DFT results

r2SCAN gives inverse perovskite Ca3SnO a cell volume per atom of 23 Å³/atom. Experimentally, it has a volume of 22.59 Å³/atom (diffraction).

SevenNet-0 (machine-learned potential) gives EuGa3Al [#107] a cell volume per atom of 21 Å³/atom.

PBEsol predicts that TiO2(B) (+0.75% uniaxial deformation along [010]) has a cell volume per atom of 12 Å³/atom. When unstrained TiO2 (P42/mnm) is measured, the volume is 10.39 Å³/atom (diffraction).

PBE predicts that rock-salt AgF [Fm-3m] has a cell volume per atom of 16 Å³/atom. Measurements on AgF (Fm-3m) find a volume of 14.89 Å³/atom (diffraction).

GFN1-xTB (tight binding) predicts that ordered Si0.5Ge0.25Sn0.25 [#156] has a cell volume per atom of 25 Å³/atom.

PET-OMat-S (machine-learned potential) predicts that cubic CsGeI3 [#221] has a cell volume per atom of 44 Å³/atom. In experiments on CsGeI3 (R3m), the volume is 42.79 Å³/atom (293 K, diffraction).

MS2 gives PbTiO2S [#123] a cell volume per atom of 15 Å³/atom.

LAK predicts that Pd3AuInSn [#156] has a cell volume per atom of 18 Å³/atom.